DFT results

When Si3N4 (P63/m) is measured, the volume is 10.40 Å³/atom (295 K, diffraction). When willemite-II trisilicon tetranitride (I4̄3d, No. 220) is calculated with DFT (PBE), the volume is 9.8 Å³ per atom.

We ran DFT (LDA) on Nb₂W₃C₂N₃ (Pm, No. 6) and found that its formation energy is -0.84 eV per atom.

When HfNiGe₂ (Pmc2₁, No. 26) is calculated with DFT (PBE), the lattice constant a is 3.128 Å, the lattice constant b is 6.739 Å, the lattice constant c is 6.286 Å, the density is 9.585 g/cm³, the mean distance to the nearest neighbour is 2.508 Å and the shortest distance from Ni to its first shell of neighbours is 2.410 Å.

When Ti₃SiO₈ (P2/m, No. 10) (-3.6% biaxial strain in the (001) plane) is calculated with GFN1-xTB (tight binding) (remark: doubtful), the electron effective mass is 1.38 electron masses.